DFT results

Q: What does r2SCAN+rVV10 give for Bi2Sb2Te3Se3 (R3m)?
A: The energy spacing of the two uppermost valence bands is 0.32 eV.

Q: What does r²SCAN give for MgZr6Bi (Amm2)?
A: The Drude plasma energy ħΩ_p is 2.20 eV, the v_F,rms is 2.18 ×10⁵ m/s, the ρ_0λ product is 25.1 ×10⁻¹⁶ Ω m², the minimum plasma frequency is 1.71 eV, the largest principal plasma frequency is 2.77 eV and the product of bulk resistivity and mean free path (ρ_0λ) along the optimal axis is 16.8 ×10⁻¹⁶ Ω m².

Q: What does r²SCAN give for SrAg2Au4 intermetallic (I4/mmm)?
A: The interband contribution to ε_2 at 0.5 eV is 19, the interband contribution to ε_2 at 0.75 eV is 26, the interband contribution to ε_2 at 1 eV is 20, the interband contribution to ε_2 at 1.25 eV is 29, the interband contribution to ε_2 at 1.5 eV is 31 and the interband contribution to ε_2 at 2 eV is 15.

Q: What does r²SCAN give for Hf4GeC2S (P-6m2)?
A: The average volume per atom is 15.4 Å3/atom.

Q: What does r²SCAN give for Zr5Fe4Rh (P4/mmm)?
A: The volume scaling exponent of the magnetic moment is 2.91 and the incompressibility K is 112 GPa.

Task: estimate the r2SCAN+U+rVV10 result for cesium iron iodide (CsFeI4) (P2_1/c).
Answer: net spin moment 0.00 μB/atom

Task: estimate the r²SCAN result for Rh8InSb2 (Immm).
Answer: heat of formation -0.22 eV atom⁻¹

Q: What does r²SCAN give for Co2GaGe (P4/mmm)?
A: The absorption cross section per particle volume (C_abs/V) for a small sphere immersed in water, 400 to 700 nm is 17 μm²/μm³ and the absorption cross section per particle volume (C_abs/V) for a small sphere immersed in water, 700 to 1350 nm is 9.2 μm²/μm³.

Q: What does r²SCAN give for yttrium magnesium selenide (Y2MgSe3) (I4/mmm)?
A: The electronic density of states at the Fermi level N(E_F) is 0.28 per eV per atom.

Q: What does r2SCAN+U give for NaVSi2O6 (C2/c)?
A: The compression modulus is 126 GPa.
Measurements on it find a bulk modulus of 114.7 GPa (single crystal, single-crystal XRD in diamond-anvil cell to 11 GPa).

Q: What does r²SCAN give for YSF (C2/m)?
A: The average volume per atom is 19.4 Å3/atom.
Experimentally, YSF (P63/mmc) has a volume of 19.75 Å³/atom (diffraction).

Q: What does r2SCAN+rVV10 give for RbSb2Br7 (P-1)?
A: The average volume per atom is 34.3 Å3/atom.

Task: estimate the r2SCAN+rVV10 result for thallium osmium chloride (Tl2OsCl6) (I4/mmm).
Answer: modulus of the Os atomic spin moment with SO coupling 1.01 Bohr magnetons

Q: What does r²SCAN give for La3Zn (P4/mmm)?
A: The mean La Bader volume is 33.5 Å³ and the mean Zn Bader volume is 29.0 Å³.

Task: estimate the r2SCAN+U result for RbUV2O8 (P-3m1).
Answer: net spin moment 0.08 μB/atom

Task: estimate the r²SCAN result for PdTeO4 (C2/c).
Answer: electron effective mass m* 1.60 m_0

Task: estimate the r²SCAN result for In2Sn5 intermetallic (Immm).
Answer: absorption cross section per particle volume (C_abs/V) for a small sphere immersed in water, 400 to 700 nm 5.1 μm²/μm³ and absorption cross section per particle volume (C_abs/V) for a small sphere immersed in water, 700 to 1350 nm 1.4 μm²/μm³

Task: estimate the r2SCAN+rVV10 result for C12H28O4P2PtS4 (P-1).
Answer: heat of formation -0.38 eV atom⁻¹

Q: What does r2SCAN+U give for kanonaite (MnAlSiO5)?
A: The valence-band separation E_v1 − E_v2 within the VBM spin channel is 0.32 eV.

Q: What does r2SCAN+U give for lanthanum magnesium vanadium oxide (La2MgVO6) (P2_1/c)?
A: The largest on-site spin moment (sphere-integrated) is 0.77 Bohr magnetons and the energy difference E_non-AM − E_AM between the most stable non-altermagnetic and altermagnetic orders is -2.5 meV per magnetic atom.

Q: What does r²SCAN give for Sr2TlSi2 (Cmmm)?
A: The λ_dip (reflectance) is 570 nm and the reflectance at the dip is 33 %.

Task: estimate the r²SCAN result for SrMg2Sn2O7 (I4/mmm).
Answer: electron effective mass m* 0.33 m_0

Q: What does r²SCAN give for Sc6NiSn2 intermetallic (P-62m)?
A: The D(E_F) with spin-orbit interaction is 0.66 per eV per atom.

Task: estimate the r2SCAN+U result for barium samarium cobalt oxide (BaSm2CoO5) (Immm).
Answer: number of 2p electrons per oxygen atom in filled states 5.0 and oxygen 2p band centre (filled states only, valence band top at zero) -2.66 eV